Computed values

According to fully quasi-harmonic phonons in HSE06 (with r2SCAN's k-mesh correction), ScAlO3 perovskite in Pnma has a mean linear thermal expansion at 300 K in the full quasi-harmonic approximation by HSE06 of 7.5 10⁻⁶/K. Experiment gives ScAlO3 (Pnma) a linear thermal expansion coefficient of 9 10⁻⁶/K (283 to 1373 K, high-temperature X-ray powder diffraction).